First-principles data

Q: What does GLLB-SC give for sphalerite zinc telluride (at 2 GPa)?
A: The calculated smallest direct gap is 2.186 eV.
Measurements on ZnTe (F-43m) at ambient pressure find a band gap of 2.26 eV.

Task: estimate the HSE06 result for CuTlO2 (R-3m) (remark: doubtful).
Answer: calculated smallest direct gap 0.840 eV

Task: estimate the PBEsol result for ordered Ga0.6Al0.4P0.2As0.8 (R3m) (-0.8% uniaxial strain along [11-20]).
Answer: calculated smallest direct gap 1.027 eV

Q: What does GLLB-SC give for magnesium oxide (P4_2/mnm) (-0.5% uniaxial strain along [110])?
A: The calculated smallest direct gap is 7.138 eV.
When unstrained MgO (Fm-3m) is measured, the band gap is 7.8 eV (direct).

Task: estimate the r2SCAN+rVV10 result for FrKI2 (R-3m) (+1.5% biaxial strain in the (0001) plane).
Answer: calculated smallest direct gap 4.009 eV

Q: What does HISS give for Lu2Sn2O7 (C2/m)?
A: The calculated smallest direct gap is 5.576 eV, the hole mass (harmonic mean over directions) is 1.809 m_e, the shear modulus (Hill average) is 43.46 GPa, the Young's modulus (Hill average) is 117.6 GPa, the Poisson's ratio (Hill average) is 0.353 and the longitudinal speed of sound in a polycrystal is 5.270 km/s.

Q: What does LC-ωPBE give for ordered Sc0.5Al0.5N (P-4m2) (+1% biaxial strain in the (001) plane)?
A: The calculated smallest direct gap is 9.437 eV.

Task: estimate the r2SCANh result for CuAgB2S4 (I-4) (-1.2% biaxial strain in the (100) plane).
Answer: calculated smallest direct gap 2.871 eV, energy relative to the unstrained cell 2.112 meV/atom and mean in-plane stress, positive in tension -1.877 GPa

Q: What does DD-RSH-CAM give for B1 calcium selenide (+0.5% uniaxial strain along [111])?
A: The calculated smallest direct gap is 4.553 eV.
Measurements on unstrained CaSe (Fm-3m) find a smallest direct gap of 4.9 eV.

Q: What does DD-PBE0 give for wurtzite AlAs (P63mc)?
A: The calculated smallest direct gap is 2.371 eV.
When AlAs (zincblende, F-43m) is measured, the smallest direct gap is 3.0 eV.

Task: estimate the evGW@r2SCAN result for KBrCl2 (P6_3/mmc).
Answer: calculated smallest direct gap 6.737 eV

Task: estimate the HSE06 result for Ba2SH2 (I4/mmm).
Answer: calculated smallest direct gap 3.383 eV